DFT results

Compound & Space group & Case & Method & Remark & Result & expt. \\
\hline
tetragonal Lu2Zr2Ag & I4/mmm & on the lattice of Sc2Zr2Ag & PBEsol & - & density of states within about 0.2 eV of the Fermi energy 1.059 states/eV per atom & - \\
eta-AuSn4 & Ccce & - & BEEF-vdW & - & cell volume per atom 27.3 Å^3/atom & AuSn4 (Aea2): volume = 24.84 Å³/atom (diffraction) \\
orthorhombic ScY2N3 & Immm & - & r2SCANh & - & calculated band gap 1.01 eV & - \\
reidite (ZrSiO4) & I41/a & +2.4% biaxial strain in the (001) plane & HSE06 & - & cell volume per atom 10.0 Å^3/atom & unstrained ZrSiO4 (I41/a): volume = 10.09 Å³/atom (diffraction) \\
RuIn3 & P42/mnm & +2.4% uniaxial strain along [110] & r²SCAN & without LO-TO splitting & maximum zone-center phonon frequency (no LO-TO splitting) 244 1/cm & - \\
Sc2MnFeAu8 & I4/mmm & - & HSE06 & - & cell volume per atom 17.7 Å^3/atom & - \\
monoclinic ZnCdSn3O8 & Cm & +1% uniaxial strain along [010] & PBEsol+D3(BJ) & - & calculated direct band gap 1.141 eV & - \\
OsRuSe4 & P21/c & - & LAK & doubtful: it includes the strain energy of another functional's geometry & heat of formation -0.32 eV atom⁻¹ & - \\
orthorhombic MnNi5 & Cmmm & - & MACE-MPA-0 (machine-learned potential) & - & bulk modulus B 184 GPa & - \\
hexagonal SiGe & P63mc & - & DD-PBE0 & - & calculated band gap 0.92 eV & Si0.5Ge0.5 (alloy, amorphous): optical gap = 1.43 eV (film, hydrogenated a-Si,Ge:H, about 50 at.% Ge, magnetron sputtered, Tauc plot) \\
orthorhombic MnTe & Cmc21 & - & PBEsol & - & cell volume per atom 29.0 Å^3/atom & MnTe (P63/mmc): volume = 25.20 Å³/atom (diffraction) \\
trigonal Ir2Ga3 & P-3m1 & - & vdW-DF-C09 & - & cell volume per atom 16.0 Å^3/atom & - \\
orthorhombic Ta3NbRu6 & Amm2 & - & r²SCAN & - & density of states within about 0.4 eV of the Fermi energy 0.609 states/eV per atom; maximum phonon frequency at Γ (simulation cell) 254.4 1/cm; energy relative to the composition-weighted average of Ta2Ru3 and Nb2Ru3 in their I4/mmm forms 0.004 meV per atom & - \\
trigonal Ba3O2Se & P-3m1 & - & PBEsol & - & bulk modulus B 60 GPa & - \\
monoclinic Hg3Zn3Se3STe2 & Cm & - & Stillinger-Weber (force field) & - & aggregate shear-wave velocity V_S 1.856 km s⁻¹; θ_D from elastic constants 207.4 K & - \\
AuSn & P-6m2 & - & PBEsol & - & lowest ω_opt(Γ) (< 0 if imaginary) 74.66 1/cm & - \\